DFT results

r²SCAN gives Cu$_{3}$Be$_{8}$Si in No. 156 a mean atomic volume of 9.0 Å³/atom.
r²SCAN gives Ag$_{24}$In$_{7}$Si in No. 221 a mean atomic volume of 18.2 Å³/atom.
r²SCAN+rVV10 gives NaCaHO in No. 6 a mean atomic volume of 13.6 Å³/atom.
r²SCAN+rVV10 predicts that CaAl$_{2}$Te$_{4}$ in No. 97 has a mean atomic volume of 31.4 Å³/atom.
r²SCAN gives CsSc$_{19}$C$_{14}$ in No. 87 a mean atomic volume of 15.9 Å³/atom.
HSE predicts that ZnZrN$_{2}$ in No. 10 has a mean atomic volume of 12.3 Å³/atom.
r²SCAN+U+rVV10 gives BeV$_{2}$F$_{12}$ in No. 4 a mean atomic volume of 10.9 Å³/atom.
r²SCAN gives Ti4Co7Ge4 in Fd-3m a mean atomic volume of 12.7 Å³/atom.
r²SCAN predicts that SrLaInSiO6 in R3 has a mean atomic volume of 11.8 Å³/atom.
r²SCAN+U gives BaAg$_{23}$ZnNi$_{7}$F$_{48}$ in No. 2 a mean atomic volume of 13.7 Å³/atom.
r²SCAN+rVV10 gives Li2Pb2TeSe2 in R-3m a mean atomic volume of 26.1 Å³/atom.
In the lab, MgV2O4 (Fd-3m) shows a volume of 10.66 Å³/atom (diffraction). r²SCAN+U gives MgV$_{2}$O$_{4}$ in No. 88 a mean atomic volume of 10.7 Å³/atom.